compound; symmetry; case; functional; remark; result; experimental value
BaMgAg₂V₂O₈; P3̄, No. 147; ε = +2.25% along [11̄00], all other strain components zero; DFT (PBEsol); without LO-TO splitting; highest zone-center phonon 864 cm-1; -
MnPd; P4/mmm, No. 123; -; OFR2; -; volume 14.2 Å³/atom; volume 14.84 Å³/atom (diffraction)
Ti3AlC; Pm-3m; -; r2SCAN-L; -; volume 14.4 Å³/atom; -
La₂Al₂Te; R3̄m, No. 166; -; DFT (LDA); -; formation energy -0.94 eV/atom; -
KAg₃ZrSe₄; P4̄3m, No. 215; -; hybrid DFT (HSE06); -; calculated smallest direct gap 2.818 eV; -
Cd3In2GaP3Se3; Cm; -; DFT (r2SCAN); -; "hole mass (harmonic mean over directions) 0.191 m_e; highest zone-centre vibration of the computed cell 345.4 cm⁻¹; energy of mixing from CdInPSe and CdGaPSe in the R3m structure -2.790 meV/atom"; -
Sb2S2Te; R-3m; -0.75% biaxial strain in the (0001) plane; r2SCAN+D3(BJ); -; "lattice constant a 3.989 Å; lattice constant c 28.92 Å; density 5.440 g/cm³; mean distance to the nearest neighbour 2.766 Å; shortest distance from Sb to its first shell of neighbours 2.677 Å; longest distance from Sb to its first shell of neighbours 2.677 Å"; -
carbon; Fd3̄m, No. 227; biaxial ε∥ = -1.5%, (110) plane; DFT (r2SCAN); without LO-TO splitting; highest zone-center phonon 1381 cm-1; unstrained C (diamond, Fd-3m): highest zone-centre phonon 1332.3 cm⁻¹ (Raman)
LaRh₂Zn₃; P6/mmm, No. 191; [11̄00] axis strained uniaxially by -1%; DFT (PBEsol); without LO-TO splitting; highest zone-center phonon 246 cm-1; -
LuAP; R32, No. 155; constrained to the GaAlO₃ lattice; DD-PBE0; -; calculated band gap 7.97 eV; -
TaP; I41md; +1.6% biaxial strain in the (001) plane; hybrid DFT (HSE06); -; calculated band gap 0.00 eV; unstrained TaP (I41md): band gap 0 eV (metallic, no gap)
RhNi₂Mg₃; P4/mmm, No. 123; -; TPSS; doubtful: it includes the strain energy of another functional's geometry; formation energy -0.21 eV/atom; -
CaMg₆La; P6̄m2, No. 187; -; DFT (r2SCAN); -; "density 2.463 g/cm³; mean distance to the nearest neighbour 3.270 Å; lattice constant a 6.933 Å; lattice constant c 5.261 Å; mean distance from the La site to its 12 nearest neighbours 3.419 Å"; -
Zr₂RuIn; P4/mmm, No. 123; at 4 GPa; hybrid DFT (HSE06); -; calculated band gap 0.00 eV; -
La2ScIn3Te6; Cm; -; DFT (r2SCAN); -; "hole mass (harmonic mean over directions) 0.248 m_e; highest zone-centre vibration of the computed cell 186.2 cm⁻¹; energy of mixing from ScInTe2 and LaInTe2 in the R3m structure 13.18 meV/atom"; -
Nb₂Ti₂CN₂; Imm2, No. 44; -; DFT (PBEsol); -; volume 11.4 Å³/atom; -